compound, symmetry, case, functional, remark, result, experiment
monoclinic Nb7Ta2, C2/m, "(100)-plane biaxial strain: +2%, cell clamped out of plane", PET-MAD-S 1.6 (machine-learned potential), -, lowest optical phonon at the zone centre (negative if imaginary) 72.49 cm⁻¹, -
cubic Zr6ZnMgO2, Fm-3m, -, HSE12, -, volume 17.6 Å³ per atom, -
cubic SnNi4SiO8, F-43m, P = 4 GPa, TM, -, calculated band gap 1.27 eV, -
triclinic Hg6S2Te3Se, P1, -, r2SCAN meta-GGA, -, highest zone-centre vibration of the computed cell 243.6 cm⁻¹; energy of mixing from Hg3SSe2 and Hg3STe2 in the Cc structure 3.042 meV/atom, -
trigonal Zr2HfC3, P3m1, (0001)-plane biaxial strain: +0.8%, r2SCAN meta-GGA, -, "energy relative to the unstrained cell 1.563 meV/atom; mean in-plane stress, positive in tension 1.903 GPa", -
AgAlSnTe2S2, C2, -, BEEF-vdW, -, hole mass (harmonic mean over directions) 0.794 m_e; energy of mixing from AgAlSnTe4 and AgAlSnS4 in the I-4 structure 17.56 meV/atom, -
rhombohedral MoV6, R-3, (0001)-plane biaxial strain: -1.5%, HSE06 hybrid DFT, -, "density of states within about 0.2 eV of the Fermi level 0.948 states/eV per atom; energy relative to the unstrained cell -4.223 meV/atom; mean in-plane stress, positive in tension 3.955 GPa", -
tetragonal SrCaSb, I4/mmm, -, optB88-vdW, without LO-TO splitting, highest zone-center phonon frequency 178 cm⁻¹, -
Heusler NbNi2Ga, Fm-3m, -, PET-OMat-S (machine-learned potential), -, lowest optical phonon at the zone centre (negative if imaginary) 126.2 cm⁻¹, -
trigonal Sn3TiS3Se5, P3m1, uniaxial strain ε = -0.8% along [1-100], PET-MAD-S 1.6+D3(BJ) (machine-learned potential), -, "energy relative to the unstrained cell 0.387 meV/atom; uniaxial stress, positive in tension -0.781 GPa", -
orthorhombic La2MgBaO5, Immm, -, MACE-MPA-0 (machine-learned potential), -, volume 15.8 Å³ per atom, -
rhombohedral Ta2CSe2, R-3m, -, r2SCAN meta-GGA, -, calculated band gap 0.00 eV, -
antiperovskite tetramanganese nitride, -, "uniaxial strain ∥ [001]: +1.5%, transverse dimensions constant", HSE06 hybrid DFT, -, net magnetic moment 3.10 μB per atom, "unstrained Mn4N (Pm-3m): saturation moment per atom 0.228 μB (powder, 77 K, Faraday balance)"
tetragonal AlZn4La6Si, I4/mmm, -, HSE06 hybrid DFT, -, density of states within about 0.4 eV of the Fermi level 0.689 states/eV per atom, -
CsNa2CuO2, I4/mmm, -, HSE06 hybrid DFT, -, calculated smallest direct gap 3.834 eV, -
monoclinic Hf4SnO9, C2, -, r2SCAN meta-GGA, -, volume 16.0 Å³ per atom, -
monoclinic Cd2HgMgTe4, Cm, -, DFT (PBEsol), -, transverse speed of sound in a polycrystal 1.482 km/s; elastic Debye temperature 153.1 K, -
Ni7Zn, Fm-3m, -, PBEsol+SOC, -, net magnetic moment 0.39 μB per atom, -
tetragonal AlK2H5, P4/mmm, -, DFT-LDA, -, calculated band gap 1.89 eV, -
MnP-type iridium monosilicide, Pnma, -, LAK, -, density of states within about 0.4 eV of the Fermi level 0.360 states/eV per atom, -
cubic Ga2Sc6C, Fm-3m, -, r2SCAN meta-GGA, -, calculated band gap 0.00 eV, -
rhombohedral MoLi3O3F3, R3, -, HSE06+BSE, -, binding energy of the lowest direct exciton 2.990 eV; energy of the lowest bright exciton 4.054 eV; refractive index at 589 nm with excitons 1.817, -
Ag5H4F, R-3m, -, PET-MAD-S 1.6 (machine-learned potential), without LO-TO splitting, highest zone-center phonon frequency 727 cm⁻¹, -
rhombohedral Zr4CN3, R-3m, P = 3 GPa, vdW-DF3-opt1, -, density of states within about 0.2 eV of the Fermi level 0.301 states/eV per atom, -
Li2YAlO4, I-42m, -, GW (G₀W₀@PBEsol), -, calculated smallest direct gap 7.296 eV, -
Sn3TeSe5, R3, +0.75% biaxial strain in the (0001) plane, r2SCAN+rVV10+SOC, -, calculated band gap 0.44 eV, -
monoclinic TiLi2RbCsSe4, P2, -, DFT (PBEsol), -, volume 28.6 Å³ per atom, -
monoclinic BiLaRb2Te4, P2/m, in the Cs2LaBiTe4 lattice, DFT (PBEsol), -, calculated smallest direct gap 1.474 eV, -
trigonal Ti2Zr3VN6, P-3m1, -, N12, -, formation energy -1.49 eV per atom, -
Hf3ZrN4, Pmmm, -, r2SCAN meta-GGA, -, density 12.10 g/cm³; mean distance to the nearest neighbour 2.254 Å; lattice constant a 3.207 Å; lattice constant b 4.542 Å; lattice constant c 6.430 Å; mean distance from the Zr site to its 6 nearest neighbours 2.294 Å, -
rhombohedral PtZrSi2, R-3m, -, HSEsol, -, bulk modulus 172 GPa, -
InN, F-43m, -, HSE06 hybrid DFT, -, calculated band gap 0.53 eV, "band gap 0.61 eV (zincblende, direct)"